Simulation summary

C3H8N2O6Zn [P2_12_12_1] by r2SCAN => r2SCAN gap without the coupling 4.82 eV
(NH3OH)C3H2O2N9 [P1] by r2SCAN => r2SCAN gap without the coupling 1.34 eV
ThIBr3 [C2/m] by r2SCAN => r2SCAN gap without the coupling 3.19 eV
barium aluminum sulfide BaAl2S4 [P4/nbm] by r2SCAN => r2SCAN gap without the coupling 4.36 eV [lab value: BaAl2S4 (cubic, Pa-3): band gap = 4.1 eV]
rubidium silver thorium sulfide RbAgThS3 [Cmcm] by r2SCAN => r2SCAN gap without the coupling 2.88 eV
barium bismuth oxide Ba2BiO4 [C2] by r2SCAN => r2SCAN gap without the coupling 0.28 eV
cesium silver iodide Cs2AgI5 [Fmmm] by r2SCAN => r2SCAN gap without the coupling 1.31 eV
potassium hafnium bromide K2HfBr6 [Fm-3m] by r2SCAN => r2SCAN gap without the coupling 3.47 eV
GeO [Pbcm] by r2SCAN => r2SCAN gap without the coupling 2.54 eV
C7H8Cl2O4 [C2] by r2SCAN => r2SCAN gap without the coupling 4.02 eV
ordered MoTe0.5Se1.5 [P-6m2] by r2SCAN => r2SCAN gap without the coupling 0.63 eV [lab value: MoTe0.5Se1.5 (alloy, P63/mmc): optical gap = 1.42 eV (1 layer, photoluminescence peak)]
C8HN4O2Rb [P2_1/c] by r2SCAN => r2SCAN gap without the coupling 1.59 eV
Na5TlF6 [C2/m] by r2SCAN => r2SCAN gap without the coupling 4.69 eV
Li2CuO2F [C2/m] by r2SCAN => r2SCAN gap without the coupling 0.91 eV
Li2HgSI2 [Cmc2_1] by r2SCAN => r2SCAN gap without the coupling 3.42 eV
C18H21N [P-1] by r2SCAN => r2SCAN gap without the coupling 4.51 eV
potassium calcium tin sulfide K2CaSnS4 [I-42m] by r2SCAN => r2SCAN gap without the coupling 2.99 eV
αII-VO(PO4) by r2SCAN => r2SCAN gap without the coupling 1.84 eV
SiOCl2 [P-1] by r2SCAN => r2SCAN gap without the coupling 6.31 eV
Li2PbGeCl6 [R3] by r2SCAN => r2SCAN gap without the coupling 4.09 eV
Ba4RhAsI2 [P2/m] by r2SCAN => r2SCAN gap without the coupling 1.12 eV
SrZrSiO5 [C2/c] by r2SCAN => r2SCAN gap without the coupling 4.94 eV
SrBSe3 [P2_1/c] by r2SCAN => r2SCAN gap without the coupling 1.45 eV
Ra2NH [P-3m1] by r2SCAN => r2SCAN gap without the coupling 1.39 eV
C7H11NO8Sr [P-1] by r2SCAN => r2SCAN gap without the coupling 3.92 eV
Ac2NSeBr [C2/m] by r2SCAN => r2SCAN gap without the coupling 1.41 eV
CsYbBr3 [Pm-3m] by r2SCAN => r2SCAN gap without the coupling 0.98 eV
Fr2PBr5 [I4mm] by r2SCAN => r2SCAN gap without the coupling 2.58 eV
C14H12FNO2 [Pc] by r2SCAN => r2SCAN gap without the coupling 2.91 eV
AgBO2 [C2/m] by r2SCAN => r2SCAN gap without the coupling 2.04 eV
thallium titanium oxide Tl2Ti2O5 [C2/m] by r2SCAN => r2SCAN gap without the coupling 2.72 eV
barium lanthanum selenide BaLa2Se4 [Pnma] by r2SCAN => r2SCAN gap without the coupling 1.87 eV